K3AlF6 (Fm-3m), -2% biaxial strain in the (001) plane
functional: SevenNet-l3i5 (machine-learned potential)
volume per atom: 15.9 Å^3/atom

La5CSe4 (I4)
functional: SevenNet-0 (machine-learned potential)
volume per atom: 27.0 Å^3/atom

Au2AgPd2Zn2 (C2/m)
functional: r2SCAN
volume per atom: 15.6 Å^3/atom

L12 TiIr3
functional: PBEsol
volume per atom: 14.1 Å^3/atom
observed: volume = 14.36 Å³/atom (diffraction)